Simulation summary

We ran PBE on CrNbP (Pnma) and found that its atomic volume is 13.7 Å^3/atom.
When CrN (I4/mmm) ((001)-plane biaxial strain: -1.2%) is calculated with MACE-MPA-0 (machine-learned potential), the atomic volume is 8.5 Å^3/atom. As measured, unstrained CrN (Fm-3m) has a volume of 8.92 Å³/atom (diffraction).
We ran PET-OMat-S (machine-learned potential) on AlGa3As2Sb2 (P1) and found that its atomic volume is 27.0 Å^3/atom.
When CrCaSi2O7 (Cmcm) is calculated with PBE+U, the atomic volume is 12.6 Å^3/atom.
We ran PET-OMat-S (machine-learned potential) on pyrochlore Bi2Sn2O7 (Fd-3m) and found that its atomic volume is 14.1 Å^3/atom.
We ran r2SCAN on B20 CoSi and found that its atomic volume is 10.5 Å^3/atom.
When LuCuAsI (P3m1) is calculated with PBEsol, the atomic volume is 26.0 Å^3/atom.
We ran MACE-MPA-0 (machine-learned potential) on GeSi9 (R3m) and found that its atomic volume is 20.7 Å^3/atom.